Calculated properties

Calculations on LiAgBi<sub>2</sub>O<sub>6</sub> (R32, #155) with PBE (remark: doubtful: it includes the strain energy of another functional's geometry) yield a formation energy of -0.8 eV/atom. Calculations on Au<sub>3</sub>CuSn<sub>4</sub> (Pmma, #51) with PBEsol yield a density of states within about 0.4 eV of the Fermi level of 0.365 states/eV per atom. With GFN1-xTB (tight binding), we obtain for In<sub>6</sub>AlP<sub>4</sub>As<sub>3</sub> (R3m, #160) a volume of 26 Å³/atom. Calculations on silicon (C2/m, #12) with PBEsol yield a shortest distance from Si to its first shell of neighbours of 2.318 Å and a longest distance from Si to its first shell of neighbours of 2.410 Å. With LDA, we obtain for 1T-hafnium diselenide (P-3m1, #164) (-1.5% [11-20] uniaxial strain) a theoretical band gap of 0.0 eV. When unstrained HfSe2 (1T octahedral layered, P-3m1) is measured, the band gap is 1.13 eV. With rSCAN, we obtain for SnGeSiO<sub>6</sub> (P2, #3) a theoretical smallest direct gap of 3.547 eV. Calculations on ordered Sc<sub>0.8</sub>In<sub>0.2</sub>N (R-3m, #166) with PBE yield a hole mass (harmonic mean over directions) of 0.397 m_e. Calculations on In<sub>2</sub>Ga<sub>4</sub>P<sub>5</sub>As (Cm, #8) (-3.6% strain along the [100] axis, no transverse cell relaxation) with revPBE yield a hole mass (harmonic mean over directions) of 0.253 m_e.